Calculated properties

Formula; Space group; Case; Functional; Volume [Å³ per atom]; measured
As4S5; P21/m, #11; -; PET-OMat-S+D3(BJ) (machine-learned potential); 24.4; volume 25.16 Å³/atom (diffraction)
Ti2MoSi2; P4/mbm, #127; -; PET-OMat-S (machine-learned potential); 14.9; -
InGaAl3Sb5; Cm, #8; -; r2SCAN; 30.5; -
Ti3Mo5; Im-3m, #229; -; SevenNet-l3i5 (machine-learned potential); 15.9; -
CoNiW2P4; P-3m1; at 4.5 GPa; r2SCAN; 13.0; -
Ti2AuAg; I4/mmm; -; EAM (force field); 17.8; -
TiNbSb; P4/nmm, #129; -; HSEsol+SOC; 17.9; -
half-Heusler YNiSb; -; biaxial ε∥ = +1.6%, (001) plane; PBEsol; 21.0; unstrained YNiSb (F-43m): volume 20.96 Å³/atom (diffraction)
GaSc3N4; Imm2, #44; -; GAM; 13.3; -
Cu2CdIn2Se5; Cm, #8; -; SG4; 24.9; -
Mo3Te4; R-3; -; PET-MAD-S 1.6 (machine-learned potential); 26.3; volume 24.94 Å³/atom (293 K, diffraction)
SrCaCu2As2; P-3m1, #164; [0001] axis strained uniaxially by -1.5%; r2SCAN; 20.9; -
PuNTe; P4/nmm, #129; biaxial ε∥ = +3%, (001) plane; SevenNet-l3i5 (machine-learned potential); 19.3; -
AgCu4NiSn2; Pm, #6; biaxial ε∥ = -1%, (010) plane; r2SCAN; 14.5; -
Ga2S3; Cm, #8; [001] axis strained uniaxially by +1.6%; PBEsol; 23.9; unstrained Ga2S3 (Cc): volume 21.34 Å³/atom (294 K, diffraction)
YSb2; P4/nmm, #129; -; PBEsol; 26.7; -